trigonal Hf₃TiC₂Se₂ (P3̄m1, No. 164), constrained to the Hf₃TiC₂S₂ lattice; PBEsol; density of states within about 0.4 eV of the Fermi energy: 0.192 states/eV per atom
cubic KTaO₃ (potassium tantalum oxide) (Pm3̄m, No. 221), +1% equibiaxial strain in (110); r2SCAN; mean atomic volume: 12.9 Å³/atom; vs measured: unstrained KTaO3 (Pm-3m): volume 12.69 Å³/atom (298 K, diffraction)